Computed values

orthorhombic perovskite CaCrO3
functional: r2SCAN
net magnetic moment μ: 0.00 μB/atom

Zr4Zn2O in C2/m, No. 12
functional: r²SCAN with the coupling to phonons
Sommerfeld coefficient γ (r2SCAN, SOC-corrected where applicable): 26.49 mJ/(mol K²)

BeSnSb2 in I-42d, No. 122
functional: r²SCAN+rVV10
net magnetic moment μ: 0.00 μB/atom

Zr2NiSi in Amm2, (111) surface
functional: r2SCAN
surface energy: 1.73 J/m2

RbPO3 in Pnma, No. 62
functional: HSE06+D3
computed E_gap: 6.85 eV

SrGeN in P4/nmm, No. 129
functional: r2SCAN
phonon mean-free-path at a normalised accumulated thermal conductivity of 0.5 at 300 K (Peierls–Boltzmann equation, r²SCAN): 7.4 nm
4-phonon to total scattering rate ratio for heat-carrying modes (phonon BTE, r2SCAN, 300 K): 19.0 %

Ti2V2O7 in P-1, No. 2, temperature: 300
functional: Boltzmann equation in r²SCAN+U
remark: without scattering by spins
r2SCAN+U direction-averaged lattice thermal conductivity κL at 300 K: 10.23 W/m-K
lowest directional κL at 300 K (r2SCAN+U, phonon BTE): 8.89 W/m-K
ratio of maximum to minimum directional lattice thermal conductivity at 300 K from the Boltzmann transport equation with r2SCAN+U: 1.28

rock-salt MgS in Fm-3m
functional: r²SCAN+rVV10
computed Kane energy EP of the lowest direct interband transition: 15.73 eV

LaMg2P2 in P-3m1, No. 164, (10-12) face
functional: PBEsol
surface energy: 0.82 J/m2

Cu5VO6(AsO4) in P21/c, No. 14
functional: r²SCAN+U
integrated intensity of the strongest infrared band: 1361 km/mol per formula unit
total IR intensity per unit volume: 57.56 km/mol per Å³
fraction of the total IR intensity in the strongest line: 12 %
maximum zone-center phonon frequency without the nonanalytic correction: 998 1/cm

B20 CoGe
functional: r2SCAN
computed E_gap: 0.00 eV
expt.: band gap 0 eV (metallic, no gap)

Ca2La3N4 in C2/m, No. 12
functional: LDA
compression modulus: 87 GPa

KU2P3O14 in Pbcn, No. 60
functional: r2SCAN
calculated density: 4.41 g cm⁻³
energy relative to the most stable decomposition products: -36 meV/atom
cohesive energy: 5.87 eV/atom

SrHf3N4 in P63/mmc
functional: r2SCAN
enthalpy of formation: -1.76 eV/atom

tondiite (Cu3Mg(OH)6Cl2)
functional: r²SCAN+U
remark: the magnetic order is undecided
net magnetic moment μ: 0.00 μB/atom

MgIn2Te4 in I-4, No. 82
functional: r²SCAN+rVV10
aa component of the lattice thermal conductivity tensor at 300 K (BTE with r2SCAN force constants): 2.62 W/m-K
b-axis lattice thermal conductivity at 300 K from the Boltzmann transport equation with r2SCAN: 2.62 W/m-K
κL along c at 300 K (r2SCAN-BTE): 3.17 W/m-K
phonon mean-free-path at a normalised accumulated thermal conductivity of 0.5 at 300 K (Peierls–Boltzmann equation, r²SCAN): 62.7 nm
mean κ_lat at 300 K with no phonon–isotope scattering (r2SCAN phonon BTE): 2.84 W/m-K
4-phonon to total scattering rate ratio for heat-carrying modes (phonon BTE, r2SCAN, 300 K): 11.1 %

Rb2CuTaS4 in Fddd
functional: HSEsol
static dielectric constant κ: 7.1

PrPt8P2 in C2/m, No. 12, (20-1) face
functional: r2SCAN
surface energy: 1.33 J/m2

Li2TeCl6 in P-31m, No. 162
functional: r²SCAN+rVV10
energy barrier for interlayer sliding: 0.96 meV/Å^2
sliding barrier ΔE_slide (larger value if there are two inequivalent gaps): 0.96 meV/Å^2

ordered ZnSe0.8S0.2 in I-4, No. 82
functional: HSE06
computed lowest direct bandgap: 2.53 eV
computed Eg (with SOC): 2.41 eV
expt.: ZnSe0.8S0.2 (P63mc): band gap 2.84 eV (nanostructure, UV-vis absorption edge)

Co9Si4B2 in I-42m, No. 121
functional: r2SCAN
1/α at 30.4 nm (TDDFT): 22.3 nm
1/α at 58.4 nm (TDDFT): 7.6 nm
TDDFT reflectance at 30.4 nm: 0.93 %
TDDFT reflectance at 58.4 nm: 24.6 %

MoN2 in P-6m2, No. 187
functional: r2SCAN
largest principal value of the r2SCAN BTE lattice thermal conductivity tensor at 300 K: 181.15 W/m-K
r2SCAN gain in phonon thermal conductivity at 300 K with all elements monoisotopic: 36.9 %

AgHg2AlTe4 in I-42m, No. 121
functional: r2SCAN
enthalpy of formation: -0.32 eV/atom

ZrSn2O6 in P-31m, No. 162, (10-12) face
functional: r2SCAN
surface energy: 1.31 J/m2